Within r2SCAN, IrPS (No. 29) is found to have a volume of 15 Å³/atom. Within anisotropic Eliashberg theory in PBEsol, Zr4CN3 (P4/mmm) is found to have a superconducting temperature by anisotropic Eliashberg theory of 6.5 K. RbSn2(PO4)3 (R-3) was studied in r2SCAN, where its calculated band gap equals 4.5 eV. Al₂BP₃O₁₂ (No. 5) was studied in r²SCAN, of the electrons alone, at long wavelengths, where its refractive index equals 1.504 and its birefringence equals 0.007. Within a calculation of effective masses (r²SCAN on HSE06+D3's structure, without spin-orbit coupling), NaZnP (No. 62) is found to have a hole mass in the lightest direction of 0.72 mₑ, a hole mass in the heaviest direction of 0.91 mₑ, a holes' distance to the next band at their edge of 0.02 eV, an electrons' least distance to the next band, among the states near their edge of 0.00 eV, a holes' least distance to the next band, among the states near their edge of 0.00 eV and a mean mass of the heavier carrier in r2SCAN of 0.79 mₑ. Within r2SCAN, ordered Nb₃Sn₀.₂₅Ge₀.₇₅ (No. 202) is found to have a volume of 17 Å³/atom. Tl₂SnO₂ (No. 166) was studied in HSE06 with spin-orbit coupling, where its band gap by HSE06 with spin-orbit coupling equals 0.00 eV and its inversion energy by HSE06 (negative if inverted) equals 0.06 eV. Pd₄PtZnSe (No. 123) was studied in r2SCAN, where its width of the hyperbolic range of photon energy equals 0.00 eV, its chroma C* equals 5, its lightness L* equals 83, its redness a* equals 3, its yellowness b* equals 3 and its least plasma energy over polarisations equals 2.41 eV. Within LDA, CoCu₂Ga₄ (No. 123) is found to have a volume of 13 Å³/atom. Within isotropic Eliashberg theory in PBEsol, SrLuAu4 (P4/mmm) is found to have a superconducting temperature by isotropic Eliashberg theory of 0.0 K. Within r2SCAN, GaF₃ (No. 167) is found to have a volume of 12 Å³/atom. In the lab, it shows a volume of 11.77 Å³/atom (293 K, diffraction). layered LiCrO₂ (No. 166) was studied in HSE06, where its energy of formation equals -2.3 eV/atom.